Computed values

ZnThN2 (Pnma) | hybrid DFT (HSE06) | calculated bandgap energy: 1.81 eV
hexagonal YGaO₃ (No. 185) | DFT (r2SCAN) | ρ: 5.58 g/cm³ | energy above the convex hull of competing phases: 38 meV/atom | E_coh: 6.09 eV per atom
Cd(NH₃)₂Cl₂ (No. 35) | hybrid DFT (HSE06) | calculated bandgap energy: 5.09 eV
FeAlN₂ (No. 115) | hybrid DFT (HSE06) | calculated Eg (direct): 2.67 eV
AgCu2TaTe4 (P-42m), temperature: 300 | Boltzmann equation in r²SCAN | r2SCAN BTE lattice thermal conductivity at 300 K, averaged over x, y and z: 3.40 W m-1 K-1 | lattice thermal conductivity along the least conductive direction at 300 K (BTE, r2SCAN): 2.48 W m-1 K-1 | κL anisotropy (max/min) at 300 K from the r²SCAN phonon BTE: 1.55 | mean relative phonon linewidth at 300 K (BTE, r2SCAN): 1.56 % | coherence fraction κC/(κP + κC) at 300 K from r2SCAN BTE calculations: 1.28 %
Pt2MoO4 (C2/c) | DFT (r2SCAN) | average volume per atom: 12.4 Å^3/atom
HgGa2S2 (R-3m) | hybrid DFT (HSE06) | calculated bandgap energy: 1.49 eV
cubic InP (No. 216) | hybrid DFT (HSE06) | calculated Eg (direct): 1.35 eV [measured: band gap = 1.35 eV (cubic (-43m))]
BaY₃Te₄ (No. 186) | DFT (r2SCAN) | Ep,mid/Ep,max of the three principal plasma energies: 1 | solar absorptivity of a planar surface: 55 % | luminous transmittance in daylight (200 nm film): 6 % | plasmonic quality factor −ε1/ε2 at 555 nm: 0.00 | power reflection coefficient at 555 nm: 9 % | reflectance difference between polarizations at 555 nm: 4 points
VMo3N (P4/nmm) | DFT (r2SCAN) | ρ: 8.89 g/cm³ | energy above the convex hull of competing phases: 131 meV/atom | E_coh: 5.68 eV per atom | N(EF): 0.48 per eV per atom
Li₃MgCu₂GaSi (No. 115), spin-orbit: if heavy | DFT (r2SCAN) | electrical resistivity of a square nanowire 8 nm wide at 300 K (r2SCAN, with any SOC correction): 21.1 μΩ-cm
Pt3Ge2 (Pnma) | DFT (r2SCAN) | ρ: 15.06 g/cm³ | energy above the convex hull of competing phases: 5 meV/atom | E_coh: 5.40 eV per atom | N(EF): 0.30 per eV per atom
LaOTe (P4/nmm), gap: HSE06 | r²SCAN, with independent particles | thickness for OD 3 at 193 nm: 68 nm | refractive index n of the film at 193 nm: 1.81 | optical constant k of the film at 193 nm: 1.57
hexagonal Gd2O3 (P-3m1) | hybrid DFT (HSE06) | calculated Eg (direct): 5.83 eV | calculated band gap in the presence of spin-orbit coupling: 5.55 eV | ρ: 8.47 g/cm³ | energy above the convex hull of competing phases: 49 meV/atom [measured: Gd2O3 (C2/m): optical gap = 5.1 eV (roughly, at an unstated temperature, by electron energy-loss spectroscopy, on a thinned polycrystal); Gd2O3 (Ia-3): density = 7630 kg/m³; Gd2O3 (bixbyite, Ia-3): band gap = 5.3 eV]
AuSnTe (P213) | r²SCAN+rVV10 | incompressibility: 74 GPa
(010) Mo₂Pt surface (No. 63) | DFT (r2SCAN) | WF: 4.39 eV